Computed values

hexagonal intermetallic PrNi$_{5}$ [P6/mmm] by AM05 -> enthalpy of formation -0.2 eV per atom [observed: formation enthalpy = -161 kJ/mol, or -0.278 eV/atom (298 K, aluminium solution calorimetry)]
hexagonal ordered Mg$_{0.75}$Cd$_{0.25}$ [P6$_{3}$/mmc] by OFR2 -> enthalpy of formation -0.1 eV per atom [observed: formation enthalpy = -22 kJ/mol for Mg3Cd (D019)]
A15 Mo$_{3}$Si by r2SCAN+rVV10 -> enthalpy of formation -0.3 eV per atom [observed: formation enthalpy = -125.2 kJ/mol (298 K, combustion calorimetry)]
orthorhombic LiEuPSe$_{4}$ [Ama2] by vdW-DF2 -> enthalpy of formation -0.9 eV per atom
hexagonal K$_{3}$SmGa$_{3}$B$_{12}$S$_{12}$I [P6$_{3}$22] by HSE06, corrected for spin-orbit coupling -> enthalpy of formation -0.9 eV per atom
monoclinic CsLaP$_{4}$O$_{12}$ [P2$_{1}$] by vdW-DF-cx -> enthalpy of formation -2.5 eV per atom
M-type hexaferrite PbFe$_{12}$O$_{19}$ by DFT (r2SCAN) -> enthalpy of formation -1.7 eV per atom
cubic Co$_{3}$O$_{4}$ by r2SCAN0 -> enthalpy of formation -1.7 eV per atom [observed: formation enthalpy = -854 kJ/mol (298 K)]
ceria (CeO2) [Fm-3m] by BEEF-vdW, with its ensemble's spread -> enthalpy of formation -3.4 eV per atom [observed: formation enthalpy = -3.763 eV/atom (298 K)]
A15 V3Ge [Pm-3n] by vdW-DF-cx -> enthalpy of formation -0.4 eV per atom [observed: formation enthalpy = -0.3659 eV/atom (cubic, 298 K)]
orthorhombic neodymium telluride (Nd$_{2}$Te$_{3}$) [Pnma] by BEEF-vdW -> enthalpy of formation -1.5 eV per atom [observed: Nd2Te3 (phase not stated): formation enthalpy = -190 kcal/mol (298 K)]
cubic Fe$_{3}$Al$_{2}$Si$_{3}$O$_{12}$ [Ia$\bar{3}$d] by r2SCAN+D4 -> enthalpy of formation -2.6 eV per atom [observed: formation enthalpy = -5265.5 kJ/mol, or -2.7287 eV/atom (almandine, 298 K, assessed for consistency with phase equilibria)]